Computed values

RbCdF3 in Pm-3m was studied in WC (remark: doubtful), where its hole effective mass (harmonic mean over directions) equals 0.928 m_0.

MgLu2TiO6 in P4/mmm was studied in GGA-PBEsol (remark: doubtful), where its average electron effective mass equals 0.55 m_0.

HgZn3Se2Te2 in Pmm2 (-1% biaxial strain in the (001) plane) was studied in r²SCAN, where its strain energy per atom equals 1.155 meV per atom and its average in-plane stress (tensile positive) equals -0.668 GPa.

Within GGA-PBE, WTiSi2 in Pmc21 is found to have a mean density of states in a window of roughly ±0.2 eV centred on E_F of 0.698 states/eV per atom.

Al2PSb in R3m was studied in PW91, where its cell volume per atom equals 25.3 A^3/atom.

Within r2SCAN+D3(BJ), epsilon-gallium selenide is found to have a hole effective mass (harmonic mean over directions) of 0.267 m_0. Experimentally, it has a hole mass of 1.1 m_e (epsilon (AB stacking), in the basal plane, 85 K, ARPES).

Zn2PH in P-6m2 (at 6 GPa) was studied in r²SCAN (remark: doubtful: the average over energy may be far from the value at the Fermi level itself, and can even change the other way), where its mean density of states in a window of roughly ±0.2 eV centred on E_F equals 0.032 states/eV per atom.

Within GGA-PBE, Sr2InVO6 in Fm-3m is found to have a calculated electronic band gap of 1.68 eV.

MgCdZn2O4 in Pm (+1% biaxial strain in the (100) plane) was studied in GGA-PBE, where its lattice parameter a equals 4.661 Å, its b equals 3.378 Å, its c-axis length equals 6.814 Å, its ρ equals 5.131 g/cm3, its average nearest-neighbor distance ⟨d_NN⟩ equals 2.027 Å and its shortest Zn–X distance (X in the first shell) equals 2.002 Å.

Within GW (G0W0@PBE), RbPbI2Br in Pmmm (at 1.5 GPa, started as Pmmm) is found to have a calculated electronic band gap of 2.95 eV.

Within GGA-PBEsol, Cd5HgSe6 in P-3m1 (at 2 GPa) is found to have a lattice parameter a of 3.940 Å, a c-axis length of 19.43 Å, a ρ of 7.861 g/cm3, an average nearest-neighbor distance ⟨d_NN⟩ of 2.788 Å, a shortest Se–X distance (X in the first shell) of 2.782 Å and a first-shell Se bond distance (max.) of 2.822 Å.

Within GGA-PBE, GaAl2BP4 in Pm (+1% biaxial strain in the (001) plane) is found to have a lattice parameter a of 7.553 Å, a b of 3.742 Å, a c-axis length of 10.52 Å, a ρ of 2.886 g/cm3, an average nearest-neighbor distance ⟨d_NN⟩ of 2.207 Å and a shortest P–X distance (X in the first shell) of 2.004 Å.

Within GGA-PBE, siegenite (CoNi2S4) (-2.4% biaxial strain in the (001) plane) is found to have a mean density of states in a window of roughly ±0.4 eV centred on E_F of 0.501 states/eV per atom.

Within PBE+D3(BJ), TiS2 (titanium disulfide) in P-3m1 (+3% biaxial strain in the (0001) plane) (remark: doubtful) is found to have a mean density of states in a window of roughly ±0.2 eV centred on E_F of 0.143 states/eV per atom.

Si5Ge2Sn3 in R3m (at 3 GPa) was studied in LDA (remark: doubtful), where its mean density of states in a window of roughly ±0.2 eV centred on E_F equals 0.111 states/eV per atom.

Pb3ZrTi2O9 in Pm was studied in MACE-MPA-0+D3(BJ) (machine-learned potential), where its cell volume per atom equals 13.6 A^3/atom.